First-principles data

[GGA-PBEsol] Cs2Li2PtO4 (C2/m): lowest zone-center optical phonon frequency (negative if imaginary) = 50.79 cm^-1
[rVV10] trigonal Se (P3121), -1.5% biaxial strain in the (10-10) plane: lowest zone-center optical phonon frequency (negative if imaginary) = 116.0 cm^-1
[MACE-MPA-0 (machine-learned potential)] In3AlSbP3 (Pmm2): lowest zone-center optical phonon frequency (negative if imaginary) = 60.94 cm^-1
[DFT-LDA] intermetallic MgLuYAl (F-43m, #216): lowest zone-center optical phonon frequency (negative if imaginary) = 134.2 cm^-1
[GGA-PBEsol] FeGaSi (F-43m), on the lattice of FeGaGe: lowest zone-center optical phonon frequency (negative if imaginary) = 204.0 cm^-1
[optPBE-vdW] C3S2 (tricarbon disulfide) (Cmce, #64), at 1 GPa: lowest zone-center optical phonon frequency (negative if imaginary) = 30.60 cm^-1
[PET-OMAD-S (machine-learned potential)] anatase titanium(IV) oxide (I41/amd, #141): lowest zone-center optical phonon frequency (negative if imaginary) = 125.8 cm^-1, direction-averaged lattice contribution to the thermal conductivity at room temperature = 9.056 W m-1 K-1, κL (⊥ c, 300 K) = 10.89 W m-1 K-1, lattice thermal conductivity in the c direction at room temperature = 5.378 W m-1 K-1, orientation-averaged phonon thermal conductivity at room temperature for isotopically pure material = 9.081 W m-1 K-1; vs observed: TiO2 (I41/amd): thermal conductivity 13.9 W/(m K) (film, 345 nm, in the basal plane, 295 K, beam-offset time-domain thermoreflectance), thermal conductivity 4.3 W/(m K) (film, 345 nm, along c, 295 K, time-domain thermoreflectance); TiO2 (anatase, I41/amd): thermal conductivity 5.7 W/(m K) (300 nm polycrystalline sputtered film, through-thickness, electrical conductivity below 3 S/m, pulsed light heating thermoreflectance)
[GGA-PBEsol] LaYO2 (R-3m): lowest zone-center optical phonon frequency (negative if imaginary) = 93.87 cm^-1
[GGA-PBEsol] TaCo2Ni (P4/mmm), on the lattice of TaRh2Ni: lowest zone-center optical phonon frequency (negative if imaginary) = 109.6 cm^-1
[HSEsol] intermetallic Nb5Mo (Cmmm, #65), -3.6% uniaxial strain along [010] (remark: doubtful: differences from other cells or methods may come from unequal k-meshes, smearings or other settings): lowest zone-center optical phonon frequency (negative if imaginary) = 127.5 cm^-1
[PET-OMAD-S (machine-learned potential)] intermetallic SrCa2Zn (P4mm, #99): lowest zone-center optical phonon frequency (negative if imaginary) = 76.96 cm^-1
[GGA-PBEsol] barium zinc silicide (BaZn3Si) (R3m, #160): lowest zone-center optical phonon frequency (negative if imaginary) = 32.00 cm^-1
[GGA-PBEsol] strontium nickel fluoride (SrNiF6) (R-3m, #166), at 12 GPa: lowest zone-center optical phonon frequency (negative if imaginary) = -102.1 cm^-1
[r²SCAN] I2K4O (I4/mmm, #139): lowest zone-center optical phonon frequency (negative if imaginary) = 43.37 cm^-1
[rVV10] YBiO2I2 (P4mm), +1% biaxial strain in the (001) plane: lowest zone-center optical phonon frequency (negative if imaginary) = 43.58 cm^-1
[PET-OMat-S (machine-learned potential)] CGeSi8 (R3m, #160), +1.5% biaxial strain in the (10-10) plane: lowest zone-center optical phonon frequency (negative if imaginary) = 70.36 cm^-1